{"compound": "Ag6GaSb", "space_group": "Pmm2", "system": "-1.5% uniaxial strain along [100]", "method": "r2SCAN", "longest Ag bond length in the first coordination shell [angstrom]": 3.231, "mean transverse normal strain [%]": 0.625}
{"compound": "AgCd2GaO4", "space_group": "P2/m, #10", "method": "SCAN", "remark": "doubtful: it includes the strain energy of another functional's geometry", "E_f [eV/atom]": -1.15}
{"compound": "ordered Zr0.5Ti0.5Si", "space_group": "P21/m, #11", "method": "PW91", "density of states within about 0.2 eV of the Fermi energy [states/eV per atom]": 0.292}
{"compound": "γ-GaSe", "method": "r2SCAN", "remark": "doubtful: it includes the strain energy of another functional's geometry", "ΔE (vs. P63mc phase) [meV per atom]": 0.19}
{"compound": "Cd5Al3", "space_group": "Amm2, #38", "system": "under biaxial strain of -1.5% in the (001) plane, other dimensions fixed", "method": "PET-OMat-S (machine-learned potential)", "total energy per atom referenced to zero strain [meV per atom]": 4.180, "average of the two in-plane principal stresses (tension taken as positive) [GPa]": -2.188}
{"compound": "rock-salt AgF", "space_group": "Fm-3m", "method": "PW91", "remark": "doubtful", "density of states within about 0.2 eV of the Fermi energy [states/eV per atom]": 0.154}
{"compound": "WPBr", "system": "sheet", "method": "PBEsol", "calculated min. direct gap [eV]": 0.444}
{"compound": "Bi2InN3", "space_group": "P-3m1, #164", "method": "r2SCAN", "E_f [eV/atom]": 0.63}
{"compound": "TlPbI2Br", "space_group": "P21/m", "method": "LDA", "electron effective mass m* [m_0]": 0.28}
{"compound": "zinc-blende CdS", "system": "uniaxial [111] strain of -1%", "lab value": "CdS (F-43m): highest zone-centre phonon 246 cm⁻¹ (film, 4.1 nm, 100 K, in situ resonant Raman)", "method": "Stillinger-Weber (force field)", "remark": "without LO-TO splitting", "highest phonon wavenumber at q = 0 (without LO–TO splitting) [cm⁻¹]": 385}
{"compound": "Ru3Cu", "space_group": "P-6m2, #187", "method": "r2SCAN", "calculated electronic band gap [eV]": 0.00}
{"compound": "Zn5Se4Te", "space_group": "I-4m2", "method": "PBEsol0", "calculated electronic band gap [eV]": 2.56}